Benchmark for Na3B5O8S (P21/c)

Volume. Calculations give 11.46 Å³/atom with DFT (r2SCAN). Measurements give 11.42 Å³/atom (diffraction).